Task: estimate the PBEsol result for tetragonal Ag$_3$PdHf$_2$ in P4mm.
Answer: heat of formation -0.3 eV atom⁻¹

Q: What does GW (G₀W₀@HSE06) give for tetragonal Mg$_2$GeSiSb$_4$ in I-4?
A: The calculated direct gap E$_g$,dir is 1.556 eV.

In the lab, CdIn2S4 (Fd-3m) shows a volume of 22.48 Å³/atom (diffraction).
Task: estimate the TM result for CdIn2S4 in I-42m.
Answer: volume 25 Å³/atom

Task: estimate the optB88-vdW result for cubic La$_4$O in Pm-3m.
Answer: density of electronic states g(E) within roughly 0.4 eV on either side of the Fermi level 1.157 states/eV per atom

Task: estimate the PET-OMat-S (machine-learned potential) result for cubic CuCoHf$_2$ in Fm-3m.
Answer: volume 16 Å³/atom

Task: estimate the r2SCAN0 result for monoclinic AlAgSe$_2$O$_8$ in C2/m.
Answer: calculated VBM–CBM gap 4.9 eV

Task: estimate the r2SCAN50 result for monoclinic InTlAg$_2$I$_4$ in P2/m.
Answer: calculated direct gap E$_g$,dir 4.684 eV

Task: estimate the LDA result for TlAsF6 in R-3 (+3% biaxial strain in the (11-20) plane).
Answer: calculated direct gap E$_g$,dir 4.979 eV

Q: What does r2SCAN give for orthorhombic AlInPSb in Pmc2$_1$?
A: The hole effective mass m$_h$* harmonically averaged over directions is 0.225 m0 and the maximum phonon frequency at Γ (simulation cell) is 424.7 cm-1.

Q: What does r2SCAN give for triclinic Ba$_4$AsP$_{11}$ in P1?
A: The electron effective mass m* is 0.72 m0.

Task: estimate the evGW0@r2SCAN result for Cd5ZnS5Se in P3m1.
Answer: calculated VBM–CBM gap 2.3 eV

Q: What does LDA give for monoclinic Sn$_2$CdPbSe$_4$ in P2/m (remark: without LO-TO splitting)?
A: The highest-frequency Γ mode without LO–TO splitting is 154 cm-1.

Q: What does r2SCAN give for tetragonal Co$_3$WTi$_4$ in P4/mmm?
A: The lattice parameter a is 3.035 Å, the c-axis length is 11.88 Å, the ρ$_{calc}$ is 8.381 g/cm^3 and the mean NN distance is 2.589 Å.

Q: What does HSEsol give for tetragonal Ga$_3$BN$_2$P$_2$ in P-4m2 (using the Al$_3$BN$_2$P$_2$ cell parameters)?
A: The calculated direct gap E$_g$,dir is 1.201 eV.

Task: estimate the r2SCAN result for trigonal TaTiN$_2$ in P-3m1 (using the HfTaN$_2$ cell parameters).
Answer: density of electronic states g(E) within roughly 0.2 eV on either side of the Fermi level 0.598 states/eV per atom and ⟨v$_F$⟩ 3.254 10⁵ m/s

Q: What does SevenNet-0 (machine-learned potential) give for rhombohedral Zn$_2$Au$_2$Pd in R-3m?
A: The heat of formation is -0.3 eV atom⁻¹.

Q: What does SevenNet-0 (machine-learned potential) give for orthorhombic GaAl$_2$Co$_9$ in Immm?
A: The heat of formation is -0.2 eV atom⁻¹.

Q: What does r2SCAN give for cubic Hf$_3$MgN$_4$ in Pm-3m (applied [001]–[110] shear of +1.2%)?
A: The density of electronic states g(E) within roughly 0.2 eV on either side of the Fermi level is 0.143 states/eV per atom, the strain energy per atom is 0.885 meV atom⁻¹ and the τ$_{shear}$ is 2.115 GPa.

Q: What does PET-OMAD-S (machine-learned potential) give for tetragonal InHfSc$_2$C in P4/mmm?
A: The lowest zone-center optical phonon frequency (negative if imaginary) is 119.1 cm-1.

Task: estimate the MACE-MPA-0+D3(BJ) (machine-learned potential) result for orthorhombic Be$_2$C$_3$ in Pnnm (remark: doubtful: it relaxed to a cell whose proportions differ from the given one's by over 8%).
Answer: heat of formation 0.4 eV atom⁻¹

Task: estimate the r2SCAN result for orthorhombic Au$_2$Ag$_3$Ca in Imm2.
Answer: density of electronic states g(E) within roughly 0.4 eV on either side of the Fermi level 0.357 states/eV per atom, maximum phonon frequency at Γ (simulation cell) 233.2 cm-1 and mixing enthalpy with respect to F-43m CaAu$_5$ and F-43m CaAg$_5$ -54.36 meV atom⁻¹

Q: What does LDA give for monoclinic AgNi$_4$Sb in C2/m?
A: The heat of formation is 0.1 eV atom⁻¹.

Task: estimate the PBEsol result for cubic Ca$_4$S$_3$Se in Pm-3m.
Answer: volume 23 Å³/atom

Q: What does r2SCAN+SOC give for Pd3Si2 in R-3m?
A: The calculated VBM–CBM gap is 0.0 eV.

Task: estimate the LDA result for CaRh2Ge2 in I4/mmm.
Answer: volume 17 Å³/atom

Q: What does HSE06 give for hexagonal IrC in P6$_3$/mmc (using the IrB cell parameters)?
A: The lowest zone-center optical phonon frequency (negative if imaginary) is -1028 cm-1.

Task: estimate the PBEsol result for monoclinic Mg$_4$STe$_3$ in Cm (biaxially strained by +1% in the (001) plane).
Answer: volume 30 Å³/atom

Q: What does PET-MAD-S 1.6+D3(BJ) (machine-learned potential) give for cubic CaSrCs$_2$Cl$_6$ in Fm-3m?
A: The volume is 33 Å³/atom.

Task: estimate the PBEsol result for tetragonal MoWNb$_2$ in P4/mmm (remark: without LO-TO splitting).
Answer: highest-frequency Γ mode without LO–TO splitting 267 cm-1

Q: What does TASK give for tetragonal Ag$_4$Br$_3$I in I-42m?
A: The hole effective mass m$_h$* harmonically averaged over directions is 0.721 m0.

Task: estimate the CAM-B3LYP result for rhombohedral CdSrAsI in R-3m (biaxially strained by +1% in the (0001) plane) (remark: doubtful: the k-mesh, or the interpolation on it, may be too coarse).
Answer: calculated direct gap E$_g$,dir 4.263 eV

Q: What does evGW@r2SCAN give for orthorhombic B$_3$NP$_2$ in Imm2 (+2.4% uniaxial deformation along [001])?
A: The calculated VBM–CBM gap is 1.8 eV.